Computed values

Q: What does r²SCAN give for a Hf-for-Ti substitution (site 2 of 3) in TiCu<sub>2</sub>Al (No. 99) (1 in 12)?
A: The a is 3.074 Å, the c lattice constant is 17.45 Å, the average of the 14 shortest interatomic distances from the doping site is 2.909 Å and the atomic volume change ΔΩ/Ω<sub>0</sub> is 0.861 %.

Task: estimate the MEAM (force field) result for the (001) surface of Pt<sub>2</sub>Ni (No. 141) (11.4 Å film).
Answer: surface energy per unit area 2.15 J m-2

Task: estimate the LDA result for a freestanding sheet of InGaTe<sub>2</sub> (No. 164) (3 layers) (remark: doubtful).
Answer: electron affinity (EA) 4.54 eV

Task: estimate the HSE result for Ca<sub>14</sub>Mg<sub>4</sub>SN<sub>11</sub> (No. 1).
Answer: theoretical max. energy gap near E<sub>F</sub> 1.145 eV, theoretical HOMO-LUMO gap 0.573 eV and maximum local spin moment 0.046 μ_B

Task: estimate the HSE result for a S-for-O substitution (site 1 of 4) in CaZn<sub>7</sub>O<sub>8</sub> (No. 156) (12.5% S).
Answer: a 6.812 Å, c lattice constant 5.378 Å, average of the 4 shortest interatomic distances from the doping site 2.369 Å and atomic volume change ΔΩ/Ω<sub>0</sub> 7.004 %

Q: What does GGA-PBEsol give for Fe<sub>2</sub>NiAs (No. 139)?
A: The density of states N(E) averaged over approximately E<sub>F</sub> ± 0.2 eV is 0.881 states/eV per atom, the mean Fermi speed is 2.524 10⁵ m/s, the spin polarization near the Fermi level is -28.31 %, the G<sub>VRH</sub> is 48.72 GPa, the polycrystalline Young's modulus (Hill) is 132.1 GPa and the elastic stiffness coefficient c<sub>11</sub> is 209.0 GPa.

Q: What does HISS give for the (110) surface of Sr<sub>2</sub>Rh (No. 225) (10.2 Å film)?
A: The work function φ is 2.75 eV.

Q: What does r²SCAN+rVV10 give for a Cr-for-Zn substitution in wurtzite ZnS (No. 186) (1 in 18) (remark: doubtful: it includes the strain energy of another functional's geometry)?
A: The energy of substitution is 1.18 eV.

Q: What does r²SCAN give for the (100) surface of CuTa<sub>2</sub>O<sub>6</sub> (No. 44) (5.7 Å film)?
A: The theoretical bandgap is 0.77 eV.
When bulk CuTa2O6 (phase not stated) is measured, the band gap is 2.4 eV (approximate).

Task: estimate the r²SCAN result for Cu<sub>2</sub>HPS<sub>4</sub> (No. 1).
Answer: bulk modulus K 50 GPa

Task: estimate the PBEsol+SOC result for wolframite-type MgMoO4 (P2/c).
Answer: theoretical max. energy gap near E<sub>F</sub> 2.541 eV and theoretical HOMO-LUMO gap 2.541 eV
As measured, MgMoO4 (C2/m) has an optical gap of 4.97 eV (the energy at which the edge's Urbach tails converge, from 100 to 500 K, by optical absorption, on a single crystal).

Task: estimate the r²SCAN result for CaY<sub>4</sub>Pt<sub>5</sub> (No. 123).
Answer: E<sub>form</sub> -1.24 eV per atom

Task: estimate the r²SCAN result for Fe substituting for V in TaNb4VN6 (R3) (1 in 4).
Answer: a 5.098 Å, c lattice constant 16.55 Å, average of the 6 shortest interatomic distances from the doping site 2.212 Å and atomic volume change ΔΩ/Ω<sub>0</sub> 0.295 %

Task: estimate the r²SCAN+D3(BJ)-ATM+SOC result for a freestanding sheet of In<sub>2</sub>SeS (No. 31) (2 layers).
Answer: cleavage energy E<sub>cl</sub> 0.21 J m-2

Task: estimate the r²SCAN+rVV10 result for AgAl3 (Pmmn).
Answer: density of states N(E) averaged over approximately E<sub>F</sub> ± 0.2 eV 0.280 states/eV per atom

Task: estimate the GGA-PBEsol result for neutral Al on the Co site (site 1 of 2) in VCo<sub>4</sub>Al<sub>5</sub> (No. 123) (40-atom cell, from the pure elements).
Answer: defect formation energy 1.80 eV

Task: estimate the r²SCAN result for a Pb-for-Ga substitution in Y<sub>2</sub>Co<sub>2</sub>Ga (No. 12) (1 in 6).
Answer: density of states N(E) averaged over approximately E<sub>F</sub> ± 0.4 eV 0.703 states/eV per atom, spin polarization near the Fermi level -22.73 % and maximum local spin moment 1.354 μ_B

Task: estimate the r²SCAN result for a neutral vacancy on the Zr sublattice in HfZrZn<sub>4</sub> (No. 216) (24-atom cell, from the pure elements).
Answer: defect formation energy 1.74 eV

Task: estimate the SevenNet-0 (machine-learned potential) result for BaCa<sub>3</sub>O<sub>4</sub> (No. 221).
Answer: G<sub>VRH</sub> 52.05 GPa, polycrystalline Young's modulus (Hill) 131.4 GPa, isotropic Poisson ratio (VRH) 0.262, longitudinal wave velocity of the polycrystalline aggregate 6.348 km/s, speed of sound (shear waves, polycrystal) 3.606 km/s and Debye temperature Θ<sub>D</sub> from the average sound velocity 467.2 K

Task: estimate the HSE result for the (010) surface of YS<sub>2</sub> (No. 12) (8.5 Å film).
Answer: surface energy per unit area 0.70 J m-2

Q: What does r²SCAN give for a neutral Pb vacancy (next to 1 S and 5 Se) in Pb5SSe3Te (I4mm) (30-atom cell, from the pure elements)?
A: The defect formation energy is 2.51 eV.

Q: What does PET-OMAD-S (machine-learned potential) give for ScBiS<sub>2</sub> (No. 15)?
A: The volume is 23.8 Å³/atom.

Q: What does HSE give for Ag<sub>5</sub>SF<sub>4</sub> (No. 87)?
A: The theoretical bandgap is 0.00 eV.

Q: What does HSE06+D3 give for a freestanding sheet of InGa<sub>5</sub>Se<sub>5</sub>S (No. 8) (1 layer)?
A: The theoretical direct band gap is 2.948 eV.